GeCrTe3, isolated sheet; LDA; CBM depth below vacuum 4.94 eV
AlCo2VO6 in R3, no. 146; MACE-MPA-0 (machine-learned potential); cell volume per atom 9.7 Å^3/atom
ordered W0.25Mo0.75S2 in P-6m2, no. 187, +1% equibiaxial strain in (0001); PBE; computed minimum vertical band gap 1.484 eV
LiNa5S6 in Amm2, no. 38; LDA (remark: doubtful: it includes the strain energy of another functional's geometry); ΔH_f -0.93 eV per atom
alpha-Ti in P63/mmc, +2.4% biaxial strain in the (0001) plane; PBEsol; length of lattice vector a 2.966 angstrom; cell length c 4.490 angstrom; density 4.646 g/cm3; average distance from each atom to its closest neighbor 2.824 angstrom; minimum distance from Ti to its nearest neighbors 2.824 angstrom; longest Ti bond length in the first coordination shell 2.966 angstrom; vs measured: unstrained Ti (P63/mmc): density = 4.5 g/cm³ (wire); unstrained Ti (hcp (α), P63/mmc): a = 2.95, c = 4.68 Å (293 K, X-ray diffraction)
TaS2, sheet, +4% biaxial strain in its plane; PET-OMat-S (machine-learned potential) (remark: without LO-TO splitting); highest phonon wavenumber at q = 0 (without LO–TO splitting) 377 cm-1
ZnCd3S2Se2 in Pm, no. 6; Stillinger-Weber (force field); cell volume per atom 25.0 Å^3/atom
CuAgTi2 in P4mm, no. 99; EAM (force field) (remark: doubtful: it relaxed to a cell whose proportions differ from the given one's by over 8%); G_VRH 28.44 GPa; Hill-averaged Young's modulus 77.71 GPa; elastic tensor component C11 106.3 GPa; elastic tensor component C12 84.71 GPa; elastic tensor component C13 97.29 GPa; elastic tensor component C33 115.3 GPa
LaYCl6 in P-6, no. 174, +3% (0001) biaxial strain, out-of-plane dimension fixed; r2SCAN; computed minimum vertical band gap 4.397 eV
ordered Sc0.5In0.5N in R-3m, no. 166, +0.5% equibiaxial strain in (0001); PBEsol; cell volume per atom 12.0 Å^3/atom
AgNaO in F-43m, no. 216, -2% equibiaxial strain in (001); PET-MAD-S 1.6 (machine-learned potential); cell volume per atom 14.2 Å^3/atom; vs measured: unstrained AgNaO (I-4m2): volume = 17.37 Å³/atom (diffraction)
Cd3SnO4 in P3m1, no. 156; PBEsol; cell volume per atom 16.5 Å^3/atom
NiCu7 in Cmmm, at 8 GPa; GFN1-xTB (tight binding); cell volume per atom 12.4 Å^3/atom
Ti3SrBa2O9 in Cmmm, no. 65, +1.6% [100] uniaxial strain; PBEsol (remark: doubtful: the result may have an error that comes from the set-up or the analysis); electron band mass 0.57 m0
NiCo7Fe2 in P3m1, no. 156, +3% equibiaxial strain in (0001); SevenNet-l3i5 (machine-learned potential); E_strain 24.87 meV per atom; direction-averaged in-plane stress σ_ip (positive for tension) 10.01 GPa
ScAlO3 perovskite in Pnma, +2.4% biaxial strain in the (001) plane; B3LYP; computed band-gap energy 6.72 eV
SiGe5N8 in I-4, -0.75% biaxial strain in the (001) plane; LAK (remark: doubtful); hole effective mass (harmonic mean over directions) 1.515 m0
zinc blende cadmium selenide; r2SCAN; cell volume per atom 29.0 Å^3/atom; vs measured: CdSe (P63mc): volume = 28.05 Å³/atom (diffraction)
Sn6CeLu in P4/mmm, no. 123; PBEsol (remark: doubtful: it includes the strain energy of another functional's geometry); ΔH_f -0.48 eV per atom
Sc2MgO4 in Fd-3m, no. 227; PBE; hole effective mass (harmonic mean over directions) 1.154 m0
WMo3 in R-3m, +2.4% uniaxial strain along [1-100]; PBE; D(E) averaged from about 0.2 eV below to about 0.2 eV above E_F 0.595 states/eV per atom; mean Fermi speed 7.297 10⁵ m/s; E_strain 8.103 meV per atom; axial stress under uniaxial loading (tensile positive) 6.847 GPa
cubic perovskite strontium cobaltite, (111)-layered antiferromagnetic order; AM05; computed band-gap energy 0.00 eV
rhombohedral aluminum carbide, +1.5% equibiaxial strain in (0001); PBEsol; hole effective mass (harmonic mean over directions) 0.687 m0
HfGeSi4P8 in I-4, no. 82; MACE-MPA-0 (machine-learned potential); frequency of the lowest Γ-point optical mode (negative values denote imaginary frequencies) -63.05 cm-1
Mo2NbZrSi4 in Pmmm, no. 47, at the lattice parameters of ZrNbTi2Si4; LDA; D(E) averaged from about 0.2 eV below to about 0.2 eV above E_F 0.708 states/eV per atom
ordered InP0.625As0.375 in Pm, no. 6, +0.8% [100] uniaxial strain; PET-OMAD-S (machine-learned potential); E_strain 0.523 meV per atom; axial stress under uniaxial loading (tensile positive) 0.793 GPa
MoWZr2S8 in P3m1, no. 156; GFN1-xTB (tight binding) (remark: doubtful: it relaxed to a cell whose proportions differ from the given one's by over 8%); cell volume per atom 19.2 Å^3/atom
ordered In0.2Ga0.8N in R3m, no. 160, -3% equibiaxial strain in (0001); PBEsol; electron band mass 0.12 m0
InAl2NSb2 in I-4m2; PET-OMat-S (machine-learned potential) (remark: without LO-TO splitting); highest phonon wavenumber at q = 0 (without LO–TO splitting) 368 cm-1
In3Au in C2/m, no. 12; RPBE+D3 (remark: doubtful: it includes the strain energy of another functional's geometry); ΔH_f -0.05 eV per atom
In4GaSb5 in R3m, at 6 GPa; PBE+D3(BJ) (remark: doubtful); D(E) averaged from about 0.2 eV below to about 0.2 eV above E_F 0.022 states/eV per atom
ReVS4, isolated sheet, +1.5% uniaxial strain along the shortest lattice vector; r2SCAN; E_strain 2.499 meV per atom; 2D uniaxial stress σ (positive in tension) 1.892 N/m